{"formula": "TlGaSeTe", "sg": "R3m", "case": "sheet, 1 monolayer", "xc": "PBE+D3(BJ)", "theoretical band gap [eV]": 0.00}
{"formula": "Ho3ScN4", "sg": "Pm-3m", "case": "neutral V_N center (next to 6 Ho), supercell of 32 atoms", "xc": "GGA-PBEsol", "remark": "not the ground state; doubtful: the cells may be in different spin or electronic states, so their differences needn't come from the stated change", "net spin moment of the cell [μB]": 47.66, "largest spin moment on one atom [μB]": 3.829}
{"formula": "MgH2MoO5", "sg": "P-1", "xc": "GGA-PBE", "lattice constant a [Å]": 5.743, "lattice constant b [Å]": 5.866, "lattice constant c [Å]": 6.999, "density [g/cm³]": 3.050, "mean distance to the nearest neighbour [Å]": 1.542, "mean distance from Mo to its 4 nearest neighbours [Å]": 1.780, "expt.": "a = 5.662, b = 5.861, c = 6.869 Å (diffraction, on the paper's own axes)"}
{"formula": "InGa3Te2Se2", "sg": "P3m1", "case": "neutral Ga_Te center (site 1 of 2), 32-atom supercell, elemental reference states", "xc": "r²SCAN+D3(BJ)-ATM", "remark": "doubtful: it includes the strain energy of another functional's geometry", "formation energy [eV]": 2.26}
{"formula": "2H-tungsten disulphide", "sg": "P63/mmc", "case": "sheet, 3-layer", "xc": "vdW-DF2", "mean electron effective mass [m_e]": 0.35}
{"formula": "GeSiCSn", "sg": "R3m", "xc": "GGA-PBEsol", "volume [Å³/atom]": 18.4}
{"formula": "ordered Hf0.5Ti0.5O2", "sg": "P21", "case": "(100) surface, 9.7 Å thick film", "xc": "GGA-PBE", "electron affinity [eV]": 4.94}
{"formula": "CaPd2As2", "sg": "I4/mmm", "case": "(100) surface, 4.3 Å thick film", "xc": "r²SCAN", "density of states within about 0.2 eV of the Fermi level [states/eV per atom]": 0.405}